{"compound": "PbTiSr2O6", "space_group": "#99", "method": "SevenNet-0 (machine-learned potential)", "bulk modulus K [GPa]": 82}
{"compound": "Zr2CN", "space_group": "#123", "method": "r2SCAN+D3(BJ)-ATM", "bulk modulus K [GPa]": 253}
{"compound": "Al3InP4", "space_group": "P-43m", "method": "GGA-PBE", "bulk modulus K [GPa]": 77}
{"compound": "TiSrBaO4", "space_group": "#107", "method": "GGA-PBEsol", "bulk modulus K [GPa]": 124}
{"compound": "cubic barium tin oxide", "method": "SevenNet-0 (machine-learned potential)", "bulk modulus K [GPa]": 135, "expt.": "bulk modulus 146 GPa (cubic, ceramic)"}
{"compound": "Ga4Al2P3As3", "space_group": "#8", "method": "GGA-PBE", "bulk modulus K [GPa]": 70}
{"compound": "In7AlP2As6", "space_group": "Pm", "method": "MACE-MPA-0 (machine-learned potential)", "bulk modulus K [GPa]": 59}
{"compound": "Th3YN4", "space_group": "#221", "method": "GGA-PBEsol", "bulk modulus K [GPa]": 187}
{"compound": "Y3InP2N2", "space_group": "P4/mmm", "method": "SevenNet-0 (machine-learned potential)", "bulk modulus K [GPa]": 107}
{"compound": "NiPdGeSi", "space_group": "#31", "method": "SevenNet-l3i5 (machine-learned potential)", "bulk modulus K [GPa]": 145}
{"compound": "WP2", "space_group": "P-6m2", "method": "PET-OMat-S (machine-learned potential)", "bulk modulus K [GPa]": 114, "expt.": "WP2 (Cmc21): bulk modulus 234 GPa (equation-of-state fit to compression data)"}
{"compound": "wurtz-stannite CdLi2GeO4", "method": "GGA-PBEsol", "bulk modulus K [GPa]": 80}
{"compound": "GeBi2Te4", "space_group": "R3m", "method": "rVV10", "bulk modulus K [GPa]": 34}
{"compound": "Al4Ga2InScP8", "space_group": "#6", "method": "PET-OMat-S+D3(BJ) (machine-learned potential)", "bulk modulus K [GPa]": 79}
{"compound": "In2SiGeO7", "space_group": "Imma", "method": "GGA-PBE", "bulk modulus K [GPa]": 206}
{"compound": "PbSi5Ge4C2", "space_group": "#8", "method": "PET-MAD-S 1.6 (machine-learned potential)", "bulk modulus K [GPa]": 92}
{"compound": "Mg2CaAsN", "space_group": "#12", "method": "PET-MAD-S 1.6 (machine-learned potential)", "bulk modulus K [GPa]": 53}
{"compound": "HfSiO4 (hafnium orthosilicate)", "space_group": "#141", "method": "GGA-PBE", "bulk modulus K [GPa]": 218}
{"compound": "BiSb3Te6", "space_group": "Pm", "method": "PET-MAD-S 1.6+D3(BJ) (machine-learned potential)", "bulk modulus K [GPa]": 28, "expt.": "Bi0.5Sb1.5Te3 (alloy, R-3m): bulk modulus 43.7 GPa (initial sample before powdering, 4 mass% excess Te, ultrasonic)"}
{"compound": "BiSb3Se4Te2", "space_group": "Pm", "method": "SevenNet-l3i5+D3(BJ) (machine-learned potential)", "bulk modulus K [GPa]": 37}
{"compound": "Ge3SnSi2N8", "space_group": "R-3m", "method": "GGA-PBE", "bulk modulus K [GPa]": 226}
{"compound": "HfZrTi4V2Si8", "space_group": "Cmmm", "method": "PET-OMat-S (machine-learned potential)", "bulk modulus K [GPa]": 131}
{"compound": "Zn6SeS2Te3", "space_group": "P31m", "method": "GGA-PBEsol", "bulk modulus K [GPa]": 59}
{"compound": "SnCuAg2", "space_group": "#31", "method": "PET-MAD-S 1.6 (machine-learned potential)", "bulk modulus K [GPa]": 91}